DFT results

[DFT-PBE] ilmenite-type lithium tantalate (space group R-3) (remark: doubtful): effective mass of electrons = 2.93 m_e
[PET-OMat-S (machine-learned potential)] CuSiC (space group F-43m): ΔE_f = 1.32 eV atom⁻¹
[PET-OMat-S (machine-learned potential)] Cd4HgTe5 (space group Imm2): arithmetic mean of the Voigt and Reuss shear moduli = 12.69 GPa, VRH-averaged elastic modulus E = 33.84 GPa
[PET-MAD-S 1.6 (machine-learned potential)] NiAs-type PtPb, +1% (10-10) biaxial strain, out-of-plane dimension fixed: E_strained − E_unstrained = 2.912 meV per atom, avg. in-plane stress (+ = tension) = 2.071 GPa
[DFT-PBEsol] InGa2AlSb4 (space group Cm): ΔE_f = -0.10 eV atom⁻¹
[DFT-PBEsol] Li4SrN2 (space group I4_1/amd): cell parameter a = 3.787 Å, cell length c = 26.70 Å, crystallographic density D_x = 2.487 g/cc, mean NN distance = 2.056 Å, minimum distance from Li to its nearest neighbors = 1.896 Å, distance from Li to its farthest first-shell neighbor = 2.209 Å; vs lab value: a = 3.822, c = 27.042 Å (tetragonal Li4SrN2 type, X-ray diffraction)
[PET-OMat-S (machine-learned potential)] Hf2Zr2AuCu (space group C2/m), (010) plane strained biaxially by -1.5%: mean atomic volume = 19.8 Å³/atom
[PET-OMat-S (machine-learned potential)] Hf3Ti2Ge3 (space group P6_3/mcm): ΔE_f = -0.74 eV atom⁻¹
[DFT (LDA)] AuCu3-type YSn3, uniaxial strain ∥ [111]: -1.2% (remark: doubtful): electronic DOS in a window of about ±0.2 eV centered on the Fermi energy = 0.490 states/eV per atom
[optB86b-vdW] GaAlS3 (space group R-3) (remark: doubtful): effective mass of electrons = 0.15 m_e
[PBE+U] GdAgSiO4 (space group Pnma): net magnetic moment μ = 1.00 μB/atom
[WC] InAlSb2 (space group P3m1), (0001) plane strained biaxially by -0.5%: calculated band gap E_g = 0.47 eV
[DFT-PBEsol] WReS4, sheet: electronic DOS in a window of about ±0.2 eV centered on the Fermi energy = 0.528 states/eV per atom
[DFT-PBEsol] Co3Ni4Ge4 (space group P3m1), +1% (11-20) biaxial strain, out-of-plane dimension fixed: electronic DOS in a window of about ±0.4 eV centered on the Fermi energy = 0.865 states/eV per atom, E_strained − E_unstrained = 3.025 meV per atom, avg. in-plane stress (+ = tension) = 3.932 GPa
[DFT-r2SCAN] Y2TaNbO8 (space group C2), uniaxial strain ∥ [001]: +1.5%: calculated band gap E_g = 4.11 eV
[rev-vdW-DF2] MoSTe (space group R3m), (0001) plane strained biaxially by +2.4%: mean atomic volume = 22.5 Å³/atom
[DFT-PBEsol] HgMnS2 (space group Cm), on the lattice of CdMnS2: net magnetic moment μ = 0.00 μB/atom
[TPSS] Pb2TiRuO6 (space group P4/mmm): net magnetic moment μ = 0.14 μB/atom
[DFT-HSE06] Cr5P4I4 (space group P3m1): calculated band gap E_g = 0.00 eV
[DFT-r2SCAN] Y2Sc2AlInN6 (space group P2/m), -4.5% (001) biaxial strain, out-of-plane dimension fixed (remark: doubtful): effective mass of electrons = 0.38 m_e
[PET-MAD-S 1.6 (machine-learned potential)] HfTiB2 (space group Pmc2_1), uniaxial strain ∥ [100]: -2%: mean atomic volume = 11.6 Å³/atom
[optB86b-vdW] YMn3Nb3Ge6 (space group P6mm), +0.8% biaxial strain in the (0001) plane: electronic DOS in a window of about ±0.4 eV centered on the Fermi energy = 0.510 states/eV per atom, near-E_F spin polarization = 8.66 %, max. atomic spin moment m_s = 2.064 Bohr magnetons
[DFT-PBE] YNi2Si2 (space group I4/mmm), (001) plane strained biaxially by +2.25%: electronic DOS in a window of about ±0.2 eV centered on the Fermi energy = 0.566 states/eV per atom
[PET-OMat-S (machine-learned potential)] PtNiGeSi (space group Pm), (010) plane strained biaxially by -1%: E_strained − E_unstrained = 1.595 meV per atom, avg. in-plane stress (+ = tension) = -1.732 GPa